DFT results

We ran PET-OMAD-S (machine-learned potential) on the lanthanum rhodium germanide LaRhGe3 (I4mm) (remark: without LO-TO splitting) and found that its top zone-centre optical mode is 259 1/cm. Experimentally, it has a highest zone-centre phonon of 267.1 cm⁻¹ (body-centred tetragonal, non-centrosymmetric, single crystal, 10 K, Raman scattering).
We ran r²SCAN on the scandium hafnium boride ScHf2B6 (P6/mmm) and found that its ab-plane electron-phonon resistivity at room temperature is 5.711 μΩ cm, its phonon resistivity ρph parallel to c at room temperature is 6.857 μΩ cm, its total EPC strength λ is 0.204 and its electron mean free path at room temperature is 24.93 nm.
We ran PET-MAD-S 1.6+D3(BJ) (machine-learned potential) on Sc2SeS2 (Pm) and found that its formation energy per atom is -2.16 eV atom⁻¹.
When YHSSe (P2_1/m) is calculated with r²SCAN (remark: doubtful), the reciprocal of the direction-averaged inverse hole effective mass is 0.540 m_e.
When NaC (Immm) is calculated with HSE06+BSE, the Eb (lowest direct exciton) is 1.563 eV, the E_opt (first bright exciton) is 4.124 eV and the refractive index at 589 nm including excitonic effects is 1.829.
When the titanium vanadium aluminum nitride Ti2VAlN2 (Imm2) is calculated with HSE (remark: doubtful: it includes the strain energy of another functional's geometry), the formation energy per atom is -0.98 eV atom⁻¹.
When Ti3AsN2 (P63/mmc) is calculated with GGA-PBEsol (remark: without LO-TO splitting), the top zone-centre optical mode is 550 1/cm.
When the nickel indium antimonide Ni9InSb2 (P-3m1) is calculated with GGA-PBEsol (remark: without LO-TO splitting), the top zone-centre optical mode is 268 1/cm.